rSCAN predicts that BaSrZr2O6 (space group P4/mmm) has a calculated smallest direct gap of 4.119 eV.
HSEsol gives Al4GaAs4Sb (space group R3m) (-2.4% biaxial strain in the (0001) plane) a calculated smallest direct gap of 0.939 eV.
PBEsol+D3 predicts that Mg2InAl3O8 (space group Cm) (on the lattice of Cd2InAl3O8) has a calculated smallest direct gap of 2.644 eV.
GW (G0W0@PBE) gives 1T-HfSe2 (space group P-3m1) a calculated smallest direct gap of 2.081 eV. Experiment gives it a smallest direct gap of 2.02 eV (1T, reflectivity).
HSE06@PBE gives GaInO3 (space group R-3) (-4.5% uniaxial strain along [11-20]) a calculated smallest direct gap of 3.076 eV. Experiment gives unstrained GaInO3 (β-Ga2O3 type, C2/m) a band gap of 3.3 eV (approximate).
HSE gives CaCO3 (space group R3m) a calculated smallest direct gap of 6.412 eV.
GGA-PBE predicts that SnZnO3 (space group R32) has a calculated smallest direct gap of 1.104 eV. Measurements on SnZnO3 (R-3) find an optical gap of 3.7 eV (at an unstated temperature, by optical absorption).
SCAN predicts that LaAlO3 (space group Imma) has a calculated smallest direct gap of 4.405 eV. Experimentally, LaAlO3 (perovskite, R-3c) has a band gap of 5.6 eV.
HSE06@PBE gives AlB2P3 (space group P3m1) (+0.5% uniaxial strain along [0001]) a calculated smallest direct gap of 2.275 eV.
HSE06@PBE predicts that an atomically thin sheet of Bi2S3 (+1.2% biaxial strain in its plane) has a calculated smallest direct gap of 1.997 eV.
HSE06@PBE predicts that a sheet of AgInI2 (-1.6% uniaxial strain along a shortest lattice vector) has a calculated smallest direct gap of 2.834 eV.
r²SCAN gives spinel Rh2MnO4 a calculated smallest direct gap of 1.187 eV.
PBEsol+D3 predicts that AgRbO (space group I4/mmm) (on the lattice of CsAgO) has a calculated smallest direct gap of 1.379 eV.
HSE predicts that oldhamite (CaS) (at 6 GPa) has a calculated smallest direct gap of 4.388 eV. Experiment gives CaS (Fm-3m) at ambient pressure a smallest direct gap of 5.3 eV.
r²SCAN gives SnAlKO4 (space group P31c) a calculated smallest direct gap of 3.335 eV.
SCAN predicts that TiO2 (space group Pnma) (+4.5% biaxial strain in the (010) plane) has a calculated smallest direct gap of 3.578 eV. Measurements on unstrained TiO2 (anatase, I41/amd) find a smallest direct gap of 3.5 eV.